Calculated properties

ZrPd5Ga2 in I4/mmm by r2SCAN -> formation energy -0.7 eV/atom
Li3LaSb2 (0001) in P-3m1 by r2SCAN -> ionization energy 3.4 eV
0.5 µm of AlInAs2, doped to 5e16 cm⁻³ by band-to-band tunnelling in the simulated diode, from HSE06-matched PBE bands -> log10 of the tunnelling current at breakdown -6.74 A/cm²
La2ThBi3 in Immm by r²SCAN+rVV10 -> net magnetic moment 0.0 μB/atom
ThCuAu2 in Pmmn by r2SCAN -> density 13.82 g/cm³, energy above competing phases 82 meV/atom, cohesive energy 4.67 eV/atom, states at Fermi level 0.49 per eV per atom
monoclinic GaAlO3 in C2/m by r²SCAN+rVV10 -> density-of-states mass of the electrons 0.35 mₑ, electron mass in the lightest direction 0.32 mₑ, electron mass in the heaviest direction 0.38 mₑ, electrons' distance to the next band at their edge 2.30 eV, density-of-states mass of the holes 4.63 mₑ, hole mass in the lightest direction 2.10 mₑ
BaSc3N (100) in Pm-3m by r2SCAN -> surface energy 0.1 J/m2
YGaBr in P-3m1 by r²SCAN+rVV10 -> formation energy -1.4 eV/atom
Li2Cd3Cl8 in R-3m by r²SCAN+rVV10 -> density 3.45 g/cm³, cohesive energy 2.96 eV/atom
LiIn(IO3)4 (001) in P-1 by HSE06, with the vacuum from r²SCAN+rVV10 -> ionisation energy by HSE06 at the most stable face 7.73 eV, electron affinity by HSE06 2.93 eV
CsNbF6 in R-3 by DD-r²SCANH with spin-orbit coupling -> excess of the least direct gap over the band gap by DD-r2SCANH 0.09 eV
MgRuSi in P4/nmm by r2SCAN -> volume 17 Å³/atom
Th2Ru2In in P4/mbm by PBE -> formation energy -0.4 eV/atom
CsPt2Ge2 in Fmmm by PBE -> density 8.14 g/cm³, cohesive energy 4.32 eV/atom, states at Fermi level 0.24 per eV per atom
4H polytype of SiC containing 10^20.2 Al dopant atoms/cm³ after growth at 2200 °C with anion share 1 by our DFT code (r²SCAN) -> log10 of the holes per cm³ 19.77, acceptor level 0.160 eV, log10 of the compensating charge per cm³ 15.72, supersaturation -0.480 eV
Tl2CdCl4 in Cmce by r²SCAN+rVV10 -> volume 29 Å³/atom
Si: the Si(001) surface with 1 Ge, 1 P and 3 H added, structure 6cfb13 by our DFT code (PBEsol) -> energy from the start -2.59 eV
Tl3AsS4 in R3m by HSE06 -> calculated least direct gap 2.24 eV; vs measured: Tl3AsS4 (Pnma): band gap 1.8 eV
Hf4CS in P-6m2 by r2SCAN -> net magnetic moment 0.0 μB/atom
GaAs with 2×10¹³ cm⁻³ Zn at +0.55% strain by effective-mass theory with HSE06 parameters and dopant level, in ionisation statistics -> freeze-out temperature 31.5 K
matlockite (PbClF) in P4/nmm by r2SCAN -> calculated band gap 3.9 eV; vs measured: optical gap 4.59 eV (single crystal, transmission edge)
Si, doped with 10^20.12 cm⁻³ Ga, grown at 600 °C by VASP (PBEsol with hybrid band edges) -> log10 of the holes per cm³ 20.10, log10 of the solubility per cm³ 18.55, supersaturation 0.568 eV
20 µm of 2H-BP, doped to 4e15 cm⁻³ by VASP (PBE) -> breakdown voltage 505 V, peak field at breakdown 0.900 MV/cm, field at which electrons ionise 10⁴ times per cm 1.13 MV/cm, electrons' drift velocity at breakdown 1.04 10⁷ cm/s
TbHfNi2Sb2 in P-4m2 by r2SCAN -> density 9.74 g/cm³, energy above competing phases 70 meV/atom, states at Fermi level 0.36 per eV per atom
kieserite-type MgSeO4·H2O by r2SCAN -> volume 11 Å³/atom
Mo2SCl2 in Cmcm by HSE06 -> calculated band gap 1.9 eV
GaP doped to 10^16.72 cm⁻³ with zinc and grown at 850 °C with the anion chemical potential a fraction 0.48 of the way from the anion-poor to the anion-rich limit by VASP (PBEsol with hybrid band edges) -> log10 of the holes per cm³ 16.70, acceptor level 0.0451 eV, supersaturation -1.15 eV
Mg6MoH12 in R-3 by r²SCAN+rVV10 -> net magnetic moment 0.0 μB/atom
MoSi2-type Zr2Pd in I4/mmm by r2SCAN -> net magnetic moment 0.0 μB/atom
Re2B in I4/mcm by PBE -> net magnetic moment 0.0 μB/atom
La3PS3 in R3c by HSE06 -> calculated band gap 1.6 eV
Pb5Sn4Te10 in P4/m by r2SCAN -> volume 34 Å³/atom